Crystal & Symmetry & Case & Functional & Remark & Result & measured \\
\hline
cubic BAs & - & uniaxial strain ∥ [001]: -3% & DFT-LDA & - & strain energy per atom 9.774 meV atom⁻¹; uniaxial stress (tension positive) -7.604 GPa & - \\
BaAl$_{2}$O$_{4}$ & Ama2 & -1% (001) biaxial strain & r2SCAN meta-GGA & - & static dielectric constant 9.3 & - \\
Bi$_{2}$Si$_{2}$O$_{7}$ & C2/m & under 3 GPa pressure & DFT (PBEsol) & - & static dielectric constant 15.8 & - \\
CsRbGeCl$_{4}$ & I4mm & uniaxial strain ∥ [110]: +1% & TPSSh & - & strain energy per atom -0.061 meV atom⁻¹; uniaxial stress (tension positive) 0.205 GPa & - \\
TiGeO$_{4}$ & Cmmm & under 5 GPa pressure & r2SCAN meta-GGA & - & calculated E$_{g}$ (direct) 1.728 eV & - \\
InVO$_{4}$ & I4$_{1}$/a & - & optB86b-vdW & - & enthalpy of formation -2.19 eV per atom & - \\
KMgSb & P4/nmm & - & DFT (PBEsol) & - & mean atomic volume 31.3 Å³ per atom & volume 31.65 Å³/atom (diffraction) \\
Al3P2As & Imm2 & - & DFT-LDA & - & directional harmonic mean hole mass ⟨1/m$_{h}$*⟩⁻¹ 0.351 m_0; VRH shear modulus G 45.18 GPa; Young's modulus (Voigt–Reuss–Hill average) 115.2 GPa; Poisson's ratio (Voigt–Reuss–Hill average) 0.275; empirically predicted hardness H$_{V}$ 6.823 GPa & - \\
EuTi$_{2}$Ir$_{2}$ & I4/mmm & using the CaTi$_{2}$Ir$_{2}$ cell parameters & HSE06 hybrid DFT & without LO-TO splitting & highest-frequency Γ mode without LO–TO splitting 295 cm^-1 & - \\
BaB$_{2}$ZrO$_{6}$ & R$\bar{3}$ & - & PET-MAD-S 1.6 (machine-learned potential) & - & mean atomic volume 13.1 Å³ per atom & BaB2ZrO6 (R3c): volume 13.07 Å³/atom (diffraction) \\
LuCu2GaS4 & I-4 & - & r2SCAN meta-GGA & - & mean atomic volume 20.4 Å³ per atom & - \\
YOsH$_{6}$ & R$\bar{3}$m & - & r2SCAN meta-GGA & doubtful: the result may have an error that comes from the set-up or the analysis & largest on-site spin moment 0.430 μB & - \\
YSc$_{5}$Al$_{4}$ & P4/mmm & - & DFT (PBEsol) & doubtful: the average over energy may be far from the value at the Fermi level itself, and can even change the other way & D(E) averaged from about 0.2 eV below to about 0.2 eV above E$_{F}$ 0.714 states/eV per atom & - \\
B19 TiAu & - & (100) in-plane biaxial strain of -3%, no out-of-plane cell relaxation & r2SCAN meta-GGA & without LO-TO splitting & highest-frequency Γ mode without LO–TO splitting 244 cm^-1 & - \\
CdHg3SSe2Te & Cm & - & Stillinger-Weber (force field) & - & VRH shear modulus G 21.04 GPa; Young's modulus (Voigt–Reuss–Hill average) 55.69 GPa; largest normal-mode wavenumber at the simulation cell's Brillouin-zone center 334.1 cm^-1; mixing enthalpy with respect to I$\bar{4}$2m Cd$_{4}$SSe$_{2}$Te and I$\bar{4}$2m Hg$_{4}$SSe$_{2}$Te -0.317 meV atom⁻¹; Poisson's ratio (Voigt–Reuss–Hill average) 0.323; aggregate compressional wave velocity V$_{P}$ 3.278 km/s & - \\
MnPtAg & I4mm & - & MACE-MPA-0 (machine-learned potential) & - & mean atomic volume 16.4 Å³ per atom & - \\